First-principles data

Ta3Li11O12F2 (P1, #1) was studied in r²SCAN+rVV10, where its V/N equals 9 A^3/atom.
Within r²SCAN+rVV10, the (01-12) surface of TlGaF6 (thallium gallium fluoride) (R-3, #148) is found to have an ionisation potential from a semi-local functional of 10.83 eV and a semilocal electron affinity χ = E_vac − E_C of 7.22 eV.
Sr2Y2Cu13 intermetallic (R-3m, #166) was studied in PBE, where its mass density equals 5.71 g/cm^3, its crystal binding energy relative to isolated atoms equals 3.49 eV/atom and its DOS at the Fermi level equals 0.60 per eV per atom.
Within r²SCAN, Ti2Nb3Ge3 (titanium niobium germanide) (P3, #143) is found to have a V/N of 17 A^3/atom.
Within r²SCAN, the (110) surface of Sc3PdO (scandium palladium oxide) (Pm-3m, #221) (alternate slab termination) (remark: perhaps lowered by a distortion) is found to have a surface energy σ of 1.5 J/m2.
Within r²SCAN+rVV10, cesium magnesium fluoride (CsMgF3) (R-3m, #166) is found to have a mass density of 4.23 g/cm^3, an E_compound − E_competing phases of 83 meV atom⁻¹ and a crystal binding energy relative to isolated atoms of 4.52 eV/atom.
Rb2CF6 (I-42m) was studied in HSE06, where its computed bandgap energy equals 6.9 eV.
The (0001) surface of CsLa2Pa2As5 (cesium lanthanum protactinium arsenide) (R-3m, #166) (alternate slab termination) was studied in PBE, where its surface energy σ equals 0.5 J/m2.
Within r²SCAN+rVV10, Li2PdSb (F-43m) is found to have a net magnetization of 0.0 μB/atom.
Within r²SCAN, OsAl3 intermetallic (P63/mmc, #194) is found to have an E_f of -0.5 eV/atom.
Si: the Si(001) surface with 1 B, 1 Cl and 3 H added, and 1 Si removed, structure 2c2295 was studied in PBEsol, where its relative energy (starting structure = 0) equals -3.00 eV.
Within PBE, YZrTe (P4/nmm) is found to have a mass density of 6.79 g/cm^3, an E_compound − E_competing phases of 62 meV atom⁻¹, a crystal binding energy relative to isolated atoms of 5.11 eV/atom and a DOS at the Fermi level of 0.58 per eV per atom.
Within PBE, the (10-10) surface of trigonal BaSi2 (P-3m1) is found to have a vacuum work function of 2.4 eV.
Within a hybrid's calculation of manganese's light (HSE06 ΔSCF on r²SCAN+U's structure, scaled to measurement), wolframite-type indium tantalate is found to have a spectral position of the Mn(IV) ²E line of 1.77 eV.
Within r²SCAN+rVV10, BaLi2GeS4 (I-42m, #121) is found to have an E_f of -1.5 eV/atom.
Within r²SCAN+rVV10, ThSiTe (P-3m1, #164) is found to have a V/N of 29 A^3/atom.
Ni2NbSe6 (nickel niobium selenide) (P-3m1, #164) was studied in HSE06, where its computed bandgap energy equals 0.0 eV.
2 nm of TiN with Σ5(310) boundaries lined with Cl was studied in PBE with saddles, where its decimal logarithm of the life in hours equals 7.96, its copper solution energy E_sol equals 1.66 eV, its migration barrier of copper equals 0.529 eV and its γ_GB equals -0.734 J/m2.
Within r²SCAN+rVV10, ordered In0.5Ga0.5BO3 (R-3, #148) is found to have a mass density of 5.33 g/cm^3, an E_compound − E_competing phases of -3 meV atom⁻¹ and a crystal binding energy relative to isolated atoms of 5.91 eV/atom.
Within r²SCAN, Al2O3: α-Al2O3 with 1 F and 2 O added, in charge state −1, structure 22eda2 is found to have a relative energy (starting structure = 0) of -0.27 eV.
Within PBE0, MgV2O6 (C2/m) is found to have a computed bandgap energy of 5.0 eV.
The (100) surface of TlPaO3 (thallium protactinium oxide) (Pm-3m, #221) was studied in r²SCAN, where its ionization potential equals 5.5 eV.
Li2PbCl6 (P312) was studied in HSE06, where its computed E_g^dir equals 2.29 eV.
ZrSnTe (zirconium tin telluride) (P4/nmm, #129) was studied in r²SCAN, where its computed bandgap energy equals 0.0 eV.
CN bound to the (111) surface of silicon was studied in r²SCAN, where its ionization potential equals 9.12 eV and its vacuum level relative to the conduction band minimum equals 8.36 eV.
C15 Laves phase Pd2Ba (Fd-3m, #227) was studied in r²SCAN+rVV10, where its V/N equals 21 A^3/atom.
NbSiAs (P4/nmm, #129) was studied in r²SCAN+rVV10, where its E_f equals -0.7 eV/atom.
Experiment gives HgWO4 (C2/c) a density of 9.212 g/cm³ (monoclinic). Within r²SCAN, mercury tungstate (HgWO4) (C2/c, #15) is found to have a mass density of 9.08 g/cm^3, an E_compound − E_competing phases of -29 meV atom⁻¹ and a crystal binding energy relative to isolated atoms of 5.00 eV/atom.
MoSe2:Sb ([Sb] = 10^17.5 cm⁻³, growth temperature 1025 °C, anion share 0.35) was studied in r²SCAN (remark: in holes, at the solubility limit), where its doping limit in cm⁻³ (log10) equals 17.63.
MoS2: monolayer MoS2 with 2 Ni and 1 Re added, and 1 Mo and 1 S removed, structure c607e9 was studied in PBEsol, where its relative energy (starting structure = 0) equals 0.28 eV.
Within r²SCAN, Ba2BH4P (P63mc, #186) is found to have an E_compound − E_competing phases of 11 meV atom⁻¹.
Within r²SCAN+rVV10, TlHfSe2 (thallium hafnium selenide) (P-3m1, #164) is found to have a mass density of 8.85 g/cm^3, an E_compound − E_competing phases of 2 meV atom⁻¹, a crystal binding energy relative to isolated atoms of 4.77 eV/atom and a DOS at the Fermi level of 0.42 per eV per atom.